Simulation summary

PET-MAD (a learned potential that was trained on r²SCAN), at its own relaxed structure and not DFT's predicts that vysotskite (palladium sulfide) (P42/m, tetragonal) has a V/N of 17.4 A^3/atom. Measurements on it find a volume of 17.08 Å³/atom (diffraction). MS2 predicts that LiBa4Ga5Se12 (P-421c, tetragonal) has a V/N of 27.9 A^3/atom. As measured, it has a volume of 27.35 Å³/atom (93 K, diffraction). r²SCANh gives LiIO3 (P63) a V/N of 13.2 A^3/atom. In experiments on it, the volume is 13.44 Å³/atom (diffraction). HSEsol gives ScNi (Pm-3m) a V/N of 15.2 A^3/atom. Experimentally, ScNi (Pm-3m) has a volume of 15.94 Å³/atom (diffraction). r²SCAN0 gives RbCuZrSe3 (Cmcm, orthorhombic) a V/N of 25.4 A^3/atom. AM05 gives orthorhombic potassium cyanide (Pmmn, orthorhombic) a V/N of 23.4 A^3/atom. PBE0 gives MnPd (Pm-3m, cubic) a V/N of 15.3 A^3/atom. In the lab, it shows a volume of 15.63 Å³/atom (diffraction). rVV10 predicts that AlOCl (Pmmn) has a V/N of 15.1 A^3/atom. When it is measured, the volume is 16.71 Å³/atom (diffraction). r²SCAN0 predicts that lanthanum oxytelluride (I4/mmm, tetragonal) has a V/N of 22.3 A^3/atom. Measurements on it find a volume of 22.13 Å³/atom (diffraction). BEEF-vdW gives CaMgSi (Pnma) a V/N of 23.0 A^3/atom. In the lab, CaMgSi (Pnma) shows a volume of 22.93 Å³/atom (296 K, diffraction). rev-vdW-DF2 gives Bi7O5F11 (C2, monoclinic) a V/N of 15.1 A^3/atom. When it is measured, the volume is 14.85 Å³/atom (293 K, diffraction). revPBE predicts that barium zinc pyrophosphate (P-1, triclinic) has a V/N of 14.8 A^3/atom. Experiment gives it a volume of 13.01 Å³/atom (diffraction). r²SCAN0 gives α-chromia a V/N of 9.6 A^3/atom. When Cr2O3 (R-3c) is measured, the volume is 9.65 Å³/atom (diffraction). r²SCAN+D4 gives Sr2Si5N8 (Pmn21, orthorhombic) a V/N of 12.0 A^3/atom. RPBE gives zinc blende boron arsenide a V/N of 14.2 A^3/atom. In experiments on BAs (F-43m), the volume is 13.63 Å³/atom (diffraction). HSE06+D3 predicts that CoTa2O6 (P42/mnm) (remark: D3 may have made this false) has a V/N of 11.3 A^3/atom. Experiment gives CoTa2O6 (P42/mnm) a volume of 11.43 Å³/atom (diffraction). PBE+D3 predicts that NbSbO4 (Pna21) has a V/N of 13.6 A^3/atom. In experiments on it, the volume is 13.47 Å³/atom (diffraction). rev-vdW-DF2 gives rutile-type cobalt(II) fluoride a V/N of 11.7 A^3/atom. Experimentally, it has a volume of 11.68 Å³/atom (diffraction). SCAN predicts that ZrIrSn (P-62c, hexagonal) has a V/N of 18.9 A^3/atom. Measurements on ZrIrSn (P-62m) find a volume of 18.88 Å³/atom (diffraction). MS2 gives cubic CaTiO3 (Pm-3m) a V/N of 11.4 A^3/atom. In the lab, CaTiO3 (Pnma) shows a volume of 11.17 Å³/atom (298 K, diffraction). optB86b-vdW predicts that Bi4Ge3O12 (I-43d) has a V/N of 15.4 A^3/atom. As measured, Bi4Ge3O12 (I-43d) has a volume of 15.22 Å³/atom (diffraction). revTPSS predicts that titanite-type CaSi2O5 (C2/c) has a V/N of 10.2 A^3/atom. When it is measured, the volume is 10.00 Å³/atom (diffraction). r2SCAN meta-GGA predicts that half-Heusler TiPtSn (F-43m) has a V/N of 19.8 A^3/atom. Measurements on it find a volume of 19.48 Å³/atom (diffraction). PBE0 gives perovskite praseodymium scandate a V/N of 13.1 A^3/atom. As measured, it has a volume of 13.01 Å³/atom (298 K, diffraction).